Simulation summary

Experimentally, CrOCl (Pmmn) has a bulk modulus of 29 GPa (orthorhombic FeOCl-type layered ambient phase, single crystal, single-crystal x-ray diffraction in diamond anvil cell). PBEsol, Reuss's bound, as under hydrostatic pressure gives CrOCl (Pmmn) a bulk modulus K of 5 GPa.

Experimentally, CoS2 (Pa-3) has a formation enthalpy of -36.6 kcal/mol (pyrite, 298 K). vdW-DF-cx predicts that CoS2 (Pa-3) has a formation energy from the elements of -0.5 eV atom⁻¹.

When Re (P63/mmc) is measured, the bulk modulus is 372 GPa (hcp). BEEF-vdW gives hcp Re a bulk modulus K of 357 GPa.

In experiments on ZnS (P63mc), the C33 is 140 GPa (single crystal, ultrasonic), the C44 is 28.6 GPa and the C66 is 32.4 GPa. rev-vdW-DF2 predicts that wurtzite ZnS (P63mc, No. 186) has a single-crystal elastic constant C33 of 141 GPa, a single-crystal elastic constant C44 of 27.0 GPa and a single-crystal elastic constant C66 of 31.5 GPa.

When Tl2SeO4 (Pnma) is measured, the formation enthalpy is -151 kcal/mol (298 K). vdW-DF3-opt2 predicts that Tl2SeO4 (Pnma, No. 62) has a formation energy from the elements of -0.9 eV atom⁻¹.

When MnSO4 (Cmcm) is measured, the formation enthalpy is -254.6 kcal/mol (298 K, evaluated from literature data). RPA predicts that alpha-MnSO4 (DFT+U geometry obtained with the r2SCAN functional) (remark: from α-Mn and O₂ molecules) has a formation energy from the elements of -1.8 eV atom⁻¹.

When Ru2Gd (P63/mmc) is measured, the formation enthalpy is -65.1 kJ/mol (powder, direct synthesis calorimetry). PBE0 predicts that Ru2Gd (P63/mmc, No. 194) has a formation energy from the elements of -0.3 eV atom⁻¹.

As measured, BaF2 (Fm-3m) has a zone-centre LO phonon of 319 cm⁻¹ (fluorite). revPBE gives fluorite-type BaF2 a maximum Gamma-point phonon wavenumber with the LO-TO correction of 311 cm^-1 and a zone-centre longitudinal optic mode frequency of 311 cm^-1.

optB88-vdW predicts that Na2Ti2As2O (I4/mmm) has an average volume per atom of 18 Å³ per atom.

vdW-DF-cx gives eta-carbide-type Ni2Ti4O a local spin moment on Ti of 0.06 μB and a local spin moment on Ni of 0.04 μB.

HSE06 gives cubanite (Fe2CuS3) an isotropic shear modulus of 23.3 GPa, a Young's modulus of a randomly oriented polycrystal of 62.3 GPa, an aggregate Poisson's ratio of 0.338, a single-crystal elastic constant C11 of 96.1 GPa, a single-crystal elastic constant C12 of 41.1 GPa and a single-crystal elastic constant C13 of 44.3 GPa.

Measurements on SrCl2 (Fm-3m) find a zone-centre TO phonon of 138 cm⁻¹ (single crystal, 300 K, from classical oscillator fit to measured reflectivity, far-infrared reflectivity). revTPSS gives fluorite-type SrCl2 (Fm-3m) a Γ-point TO mode frequency of 136 cm^-1.

In the lab, HoVO4 (I41/amd) shows a volume of 13.30 Å³/atom (diffraction). r2SCAN0 predicts that HoVO4 (I41/amd) has an average volume per atom of 13 Å³ per atom.

As measured, AlAs (F-43m) has a highest zone-centre phonon of 363 cm⁻¹ (zinc blende, Raman). optB88-vdW predicts that AlAs (remark: without LO-TO splitting) has a maximum zone-center phonon frequency (no LO-TO splitting) of 348 cm^-1.

Measurements on Bi2Pb3S6 (Cmcm) find a = 4.09, b = 13.58, c = 20.51 Å (diffraction, on the paper's own axes). r²SCAN gives lillianite Bi2Pb3S6 an a of 4.110 Å, a cell parameter along the b axis of 13.508 Å and a c lattice constant of 20.825 Å.

r²SCAN gives LiBH4 (Pnma) an a of 7.189 Å, a cell parameter along the b axis of 4.369 Å and a c lattice constant of 6.548 Å.